Within r2SCAN, a 2D sheet of MoSeTe (in the unit cell of HfSeTe) (remark: doubtful) is found to have a work function of 5.3 eV.
HgZnS2 [P3m1] (-1.6% uniaxial strain along [0001]) was studied in HSE06@PBE, where its calculated band-gap energy equals 1.4 eV.
Within PBE, Ti2CoPtSi2 [P2_1/m] (remark: doubtful: it includes the strain energy of another functional's geometry) is found to have a ΔHf of -0.9 eV atom⁻¹.
Within LDA, Pb3AsPO8 [R3m] is found to have a CBM effective mass of 0.58 m0.
Cu4SnBi10 [R3m] was studied in LDA (remark: doubtful: the cell's symmetry or starting geometry may have kept it from a lower structure; without LO-TO splitting), where its highest optical phonon frequency at Γ equals 196 cm-1.
Within LDA, MnRuCo2Ge2 [P-3m1] is found to have a D(E) averaged from about 0.2 eV below to about 0.2 eV above EF of 0.520 states/eV per atom, a spin polarization near the Fermi level of 60.12 % and a maximum site-projected spin moment of 2.999 Bohr magnetons.
Rh2NiAgAl12 [I4/mmm] (at 4 gigapascals) was studied in LDA, where its D(E) averaged from about 0.4 eV below to about 0.4 eV above EF equals 0.345 states/eV per atom.
MgHgCl4 [P-4m2] (at 4 GPa) was studied in LDA, where its mean atomic volume equals 21 Å³/atom.
Ge3Si3N8 [P-6] (+1.5% biaxial strain in the (0001) plane, other dimensions held) was studied in HSE06@PBE, where its calculated band-gap energy equals 4.1 eV.
Within PBEsol, BaSrTi2O6 [P4/mmm] (remark: doubtful: it includes the strain energy of another functional's geometry) is found to have a ΔHf of -3.2 eV atom⁻¹.
Within PBE0, Sn2GeSi5 [R3m] is found to have a calculated minimum direct band gap of 1.019 eV.
Within PBEsol, Hf2Nb2TiC5 [I4mm] (at 8 gigapascals) is found to have a mean atomic volume of 11 Å³/atom.
SiGeO4 [P-42_1m] was studied in HSE06, where its calculated band-gap energy equals 4.6 eV.
Within SevenNet-l3i5 (machine-learned potential), Pt4Ge3Si3 [P-6m2] is found to have a ΔHf of -0.5 eV atom⁻¹.
Within PBE+D3(BJ), V2SSe3 [P3m1] (on the lattice of W2SSe3) is found to have an average distance from each atom to its closest neighbor of 2.437 Å and an average nearest-neighbor distance at the 6-coordinate V site of 2.452 Å.
MgO (magnesium oxide) [P4_2/mnm] was studied in PBEsol, where its bulk elastic modulus equals 114 GPa. When MgO (phase not stated) is measured, the bulk modulus is 164.6 GPa (single crystal, 73 K, from single-crystal elastic constants).
Within PBE, MgZnO2 [R3m] (-1.2% uniaxial strain along [11-20]) is found to have a unit-cell parameter a of 3.275 Å, a lattice constant c of 15.94 Å, a density ρ of 4.131 g/cm³, an average distance from each atom to its closest neighbor of 1.988 Å, a min. Zn–1NN distance of 2.000 Å and a d_max from Zn to its first coordination shell of 2.011 Å.
Within PBEsol, SrPbTi2O6 [I-42m] (remark: doubtful) is found to have a CBM effective mass of 0.62 m0.
Mn2Fe3Co3 [Pmm2] (ε_[100] = +2.4%, uniaxial) was studied in PBE (remark: doubtful), where its net magnetic moment μ equals 0.4 μ_B/atom.
Pt3SSe3Te2 [P3m1] was studied in PBE (remark: doubtful: it includes the strain energy of another functional's geometry), where its ΔHf equals -0.3 eV atom⁻¹.
Within PBEsol, B2 ruthenium monosilicide is found to have a density ρ of 8.698 g/cm³, an average distance from each atom to its closest neighbor of 2.521 Å, a unit-cell parameter a of 2.911 Å and an average nearest-neighbor distance at the 8-coordinate Si site of 2.521 Å. As measured, RuSi (Pm-3m) has a density of 8.5 g/cm³ (β, B2) and a = 2.913 Å (powder).
Within PBEsol, Ba2NiMoO6 [Fm-3m] (in the unit cell of Sr2NiMoO6) is found to have a net magnetic moment μ of 0.2 μ_B/atom.
cotunnite-type calcium fluoride was studied in PBE0@PBE, where its calculated minimum direct band gap equals 10.78 eV. When CaF2 (fluorite, Fm-3m) is measured, the smallest direct gap is 11.7 eV (single crystal, Γ15-Γ1 interband transition, above exciton peak, reflection spectra).
HfZrTi2N4 [Pmmm] was studied in PBEsol (remark: without LO-TO splitting), where its highest optical phonon frequency at Γ equals 625 cm-1.
wurtzite indium phosphide [P6_3mc] (ε_[1-100] = +1.6%, uniaxial) was studied in GW (G₀W₀@PBEsol), where its calculated band-gap energy equals 1.1 eV. In the lab, InP (P63mc) shows a band gap of 1.42 eV (nanostructure, 300 K, photoluminescence).
YGaN2 [P-4m2] (on the lattice of ScGaN2) was studied in PBE (remark: without LO-TO splitting), where its highest optical phonon frequency at Γ equals 673 cm-1.
zinc-blende SiGe was studied in GFN1-xTB (tight binding), where its energy relative to the I-4m2 phase equals -422.7 meV per atom.
SnPtS4 [P-3m1] (+1% biaxial strain in the (0001) plane) was studied in LDA, where its calculated band-gap energy equals 0.3 eV.
Ag2S (silver sulfide) [Fm-3m] was studied in PBE+D3(BJ), where its mean atomic volume equals 19 Å³/atom. As measured, Ag2S (P21/c) has a volume of 18.90 Å³/atom (diffraction).
rutile MgF2 [P42/mnm] (-1.5% biaxial strain in the (001) plane) was studied in LDA, where its mean atomic volume equals 10 Å³/atom. Measurements on unstrained MgF2 (P42/mnm) find a volume of 10.87 Å³/atom (diffraction).
ZrTiVN3 [P3m1] was studied in PET-OMat-S (machine-learned potential), where its mean atomic volume equals 10 Å³/atom.
Within HSE06, Ta3VO10 [Pm] is found to have a calculated minimum direct band gap of 3.076 eV.